DFT results

We ran PET-MAD-S 1.6+D3(BJ) (machine-learned potential) on rhombohedral Bi1 Li2 O6 Sb1 (R3, no. 146) and found that its Hill-averaged shear modulus GH is 88.35 GPa, its E_Hill is 216.1 GPa, its second-order elastic constant C11 is 236.2 GPa, its second-order elastic constant C12 is 57.46 GPa, its second-order elastic constant C13 is 86.53 GPa and its second-order elastic constant C33 is 239.3 GPa.

We ran SevenNet-l3i5 (machine-learned potential) on BaFCl (P4/nmm) and found that its Hill-averaged shear modulus GH is 15.68 GPa, its E_Hill is 41.31 GPa, its second-order elastic constant C11 is 64.39 GPa, its second-order elastic constant C12 is 19.55 GPa, its second-order elastic constant C13 is 30.05 GPa and its second-order elastic constant C33 is 51.71 GPa. When BaFCl (P4/nmm) is measured, the C11 is 71.9 GPa (sound velocities), the C12 is 28.2 GPa (sound velocities), the C13 is 31.9 GPa (sound velocities) and the C33 is 65.6 GPa (sound velocities).